Calculated properties

CoSi (space group F-43m) by WC -> density of states within about 0.2 eV of the Fermi energy 0.490 states/eV per atom, ⟨v_F⟩ 5.826 10⁵ m/s, relative total energy (P213 phase taken as zero) 1069 meV per atom
orthorhombic Sn3HfO8 (space group Pmmm), under an applied pressure of 4.5 GPa by DFT (r2SCAN) -> computed band gap E_g 1.65 eV
monoclinic NiCoFe (space group P2/m) by EAM (force field) -> volume per atom 11.2 Å³/atom
GeSi9C2 (space group Pm), +1% uniaxial strain along [100] by PET-OMAD-S (machine-learned potential) -> elastic strain energy 0.836 meV per atom, applied uniaxial stress (σ > 0 for tension) 1.648 GPa
hexagonal Ga5NiLu3 (space group P-62m), uniaxial [0001] strain of -0.5% by MACE-MPA-0 (machine-learned potential) -> volume per atom 18.4 Å³/atom
orthorhombic ZrSrO3 (space group Imma) by DFT-PBE -> ρ 5.302 g cm⁻³, mean nearest-neighbour distance 2.193 Å, unit cell dimension a 5.869 Å, lattice constant b 8.239 Å, c lattice constant 5.876 Å, shortest interatomic distance involving Zr 2.109 Å [observed: ZrSrO3 (Pnma): density 5.52 g/cm³ (theoretical (X-ray) density, alternative report)]
rhombohedral In3ScO6 (space group R3), (0001)-plane biaxial strain: -1.5% by WC -> computed E_g^dir 2.156 eV
monoclinic In5PAs4 (space group Cm), (001)-plane biaxial strain: -3% by AM05 -> volume per atom 27.3 Å³/atom
tetragonal Bi2SnTe4 (space group I-4m2), uniaxial [001] strain of +0.5% by DFT-PBE -> volume per atom 36.1 Å³/atom
orthorhombic Zr2PbBaO6 (space group Pmm2), uniaxial [001] strain of +3% by DFT (LDA) -> unit cell dimension a 4.083 Å, lattice constant b 8.160 Å, c lattice constant 4.283 Å, ρ 7.249 g cm⁻³, shortest Ba nearest-neighbour distance 2.800 Å, maximum first-shell bond length around barium 3.206 Å
trigonal B3AlN2As2 (space group P3m1), cell parameters taken from B3AlN2P2 by DFT (r2SCAN) -> mean nearest-neighbour distance 1.721 Å, first-shell ⟨d⟩ at the As site 1.951 Å
hexagonal K3Sb by PET-OMAD-S (machine-learned potential) -> volume per atom 41.7 Å³/atom [observed: volume 42.02 Å³/atom (diffraction)]
hexagonal ZnTi (space group P-6m2) by MACE-MPA-0 (machine-learned potential) -> volume per atom 16.1 Å³/atom
tetragonal Nb2S5 (space group I4/mmm), under an applied pressure of 2 GPa by GFN1-xTB (tight binding) -> computed band gap E_g 0.00 eV
hexagonal Sn2CoFe (space group P6/mmm) by DFT-PBE -> net spin moment 0.44 μB per atom
trigonal Sc3Y2BN6 (space group P3m1) by DFT-PBEsol -> density of states within about 0.4 eV of the Fermi energy 0.039 states/eV per atom